Formula	Symmetry	System	Method	Remark	Result	measured
Zn5CdMgO7	R3m, #160	-	GGA-PBEsol	-	minimum optical phonon frequency ω_min at the Γ point (imaginary modes negative) 31.21 cm-1	-
IrNaCs2Cl6	Fm-3m, #225	+1.6% uniaxial strain along [110], other dimensions held	LDA	-	computed minimum direct band gap 1.258 eV	-
Ni10PtFe	C2/m, #12	-2.4% uniaxial strain along [010], other dimensions held	SevenNet-0 (machine-learned potential)	-	E(ε) − E(0) 5.682 meV atom⁻¹; uniaxial stress (tension positive) -6.829 GPa	-
SnF2 (tin difluoride)	C2/m, #12	-	rVV10	-	average volume per atom 16.1 Å³ per atom	SnF2 (P212121): volume = 18.11 Å³/atom (diffraction)
B3P2Sb	P3m1	-1% biaxial strain in the (0001) plane	GGA-PBEsol	-	E(ε) − E(0) 3.155 meV atom⁻¹; mean in-plane normal stress in the tension-positive convention -3.747 GPa	-
CoTe5	P2/m	-	r²SCAN	doubtful	minimum optical phonon frequency ω_min at the Γ point (imaginary modes negative) -32.70 cm-1	-
Pd2PtTi	P4/mmm, #123	-	HSE	-	K_0 221 GPa	-
HgZnSeTe	P3m1, #156	+3% biaxial strain in the (001) plane	GGA-PBEsol	-	E(ε) − E(0) 13.07 meV atom⁻¹; mean in-plane normal stress in the tension-positive convention 2.384 GPa	-
Ag3PS4 (silver orthothiophosphate)	P-43m, #215	+1.5% biaxial strain in the (111) plane, other dimensions held	r²SCAN	-	minimum optical phonon frequency ω_min at the Γ point (imaginary modes negative) 11.17 cm-1	-
PtBa3O4	I4/mmm, #139	-	HSE	-	computed VBM–CBM gap 2.97 eV	-
AgPdZr	P4/nmm, #129	-	r2SCAN+SOC	-	average DOS within approximately ±0.2 eV of the Fermi level 0.588 states/eV per atom	-
Al4NP2As	R3m, #160	-	GGA-PBEsol	-	minimum optical phonon frequency ω_min at the Γ point (imaginary modes negative) 66.36 cm-1	-